Computed values

At the LDA level, InNi2PdSb (P3m1, trigonal) shows a volume of 15.7 Å³ per atom.
At the HSE06 level, Cd5SnS5Te (P3m1) shows a volume of 22.5 Å³ per atom.
At the r²SCAN level, LaInSi2 (P-3m1) shows a volume of 23.8 Å³ per atom.
At the optPBE-vdW level, In5AsSb4 (I-4, tetragonal) shows a volume of 35.5 Å³ per atom.
According to optB88-vdW, SnZn2Ti3 (P4/mmm, tetragonal) has a volume of 16.8 Å³ per atom.
According to r²SCAN, CdAgCl3 (C2/m, monoclinic) has a volume of 24.8 Å³ per atom.
According to r²SCAN, Sn2CdMgSbAs3 (Cm, monoclinic) has a volume of 29.5 Å³ per atom.
According to SevenNet-l3i5 (machine-learned potential), GaSc3O (Pmmm, orthorhombic) has a volume of 17.0 Å³ per atom.
According to MACE-MPA-0 (machine-learned potential), Al5Ir4Mo (P4/mmm, tetragonal) has a volume of 13.8 Å³ per atom.
According to TM, V2LuYSe8 (I-4, tetragonal) (under biaxial strain of +1.5% in the (001) plane) has a volume of 24.7 Å³ per atom.
At the r²SCAN level, Cu3TlO2 (P2, monoclinic) (10 GPa) shows a volume of 13.1 Å³ per atom.
At the r²SCAN level, CaCu2P2 (P-3m1) shows a volume of 17.3 Å³ per atom.
According to r²SCAN, HgKF (P4/nmm, tetragonal) has a volume of 24.3 Å³ per atom.
At the rev-vdW-DF2 level, HfTi2C3 (P3m1) shows a volume of 13.9 Å³ per atom.
According to GFN1-xTB (tight binding), Ga3InNAs3 (Amm2, orthorhombic) has a volume of 21.3 Å³ per atom.
At the PBEsol+D3(BJ) level, Li3NaO2 (Pn-3m, cubic) shows a volume of 9.6 Å³ per atom.
At the HISS+SOC level, Sn2Ir2Mg (P-3m1, trigonal) shows a volume of 18.4 Å³ per atom.
According to r2SCAN+rVV10, CoRuY4 (I422, tetragonal) has a volume of 23.6 Å³ per atom.
At the LDA level, herzenbergite (SnS) shows a volume of 23.0 Å³ per atom. Experiment gives it a volume of 24.31 Å³/atom (diffraction).
According to rev-vdW-DF2, Ni2ScBaSi2 (P4mm, tetragonal) has a volume of 19.9 Å³ per atom.
At the PBEsol level, thortveitite (Sc2Si2O7) (C2/m, monoclinic) (under biaxial strain of -1.2% in the (001) plane) shows a volume of 11.3 Å³ per atom. Experimentally, unstrained Sc2Si2O7 (C2/m) has a volume of 11.47 Å³/atom (diffraction).
At the PBEsol level, Hf2ZrTiO8 (Cmmm) shows a volume of 11.9 Å³ per atom.
According to WC, Al2TaTi3C2 (P3m1, trigonal) has a volume of 13.8 Å³ per atom.
At the vdW-DF3-opt1 level, Y2CS (R-3m, rhombohedral) shows a volume of 18.5 Å³ per atom.